With r2SCAN meta-GGA, we obtain for HfZrV<sub>10</sub> (C2/m) (ε<sub>biax</sub> = +0.8% in the (001) plane) a maximum first-shell Zr–neighbour separation r<sub>max</sub> of 3.121 Å and a strain perpendicular to the (001) plane of -1.073 %.

With r2SCAN meta-GGA, we obtain for Sc2RuCo (P4/mmm) a density of states within about 0.2 eV of the Fermi energy of 0.474 states/eV per atom, a mean Fermi speed of 5.113 10⁵ m/s, a ħω_p (directional average) of 5.408 eV, a basal-plane Drude plasma energy ħω_p of 5.391 eV, a Drude plasma frequency for light polarized along c of 5.442 eV and a directionally averaged resistivity–mean free path product of 11.48 10⁻¹⁶ Ω m².

With r2SCAN+rVV10, we obtain for Pt<sub>4</sub>Pd<sub>6</sub>LiZn (I4/mmm) an average volume per atom of 14.3 Å3/atom.

With TPSS, we obtain for Zr<sub>2</sub>WSi<sub>6</sub> (C222) (using the Ta<sub>2</sub>WSi<sub>6</sub> cell parameters) a density of states within about 0.2 eV of the Fermi energy of 0.226 states/eV per atom.

With DFT (PBEsol), we obtain for Ga<sub>2</sub>S<sub>3</sub> (Imm2) (ε<sub>biax</sub> = -0.5% in the (001) plane) an average volume per atom of 21.1 Å3/atom. Experiment gives unstrained Ga2S3 (Cc) a volume of 21.34 Å³/atom (294 K, diffraction).

With HSE12s, we obtain for MgYIr<sub>4</sub> (F-43m) (remark: without LO-TO splitting) a maximum zone-center phonon frequency (no LO-TO splitting) of 243 cm⁻¹.

Calculations on ZrTi<sub>2</sub>InC (P4/mmm) with DFT (PBEsol) yield a density of states within about 0.2 eV of the Fermi energy of 0.781 states/eV per atom, a Hill-averaged shear modulus G<sub>H</sub> of 89.05 GPa, a Hill-averaged Young's modulus of 223.7 GPa, an elastic stiffness constant C<sub>11</sub> of 295.8 GPa, an elastic stiffness constant C<sub>12</sub> of 90.84 GPa and an elastic stiffness constant C<sub>13</sub> of 73.16 GPa.

Calculations on YScIn<sub>2</sub>N<sub>4</sub> (C2/m) (ε<sub>biax</sub> = +1.2% in the (001) plane) with DD-PBE0 yield a calculated minimum vertical band gap of 2.768 eV.

Calculations on Si<sub>3</sub>C<sub>2</sub>Ge (I-4m2) (ε<sub>biax</sub> = -1.5% in the (100) plane) with DFT-LDA yield a density of states within about 0.2 eV of the Fermi energy of 0.152 states/eV per atom.

With r2SCAN meta-GGA, we obtain for LaTeCl (Pnma) an average volume per atom of 28.7 Å3/atom.

With TASK, we obtain for Ba₂LaRuO₆ (P1̄) (remark: not the ground state) a net magnetic moment μ of 0.30 μB per atom.

With DFT (PBEsol), we obtain for SmSb₂O₄Br (P4/mmm) a formation energy from the elements of -1.92 eV per atom.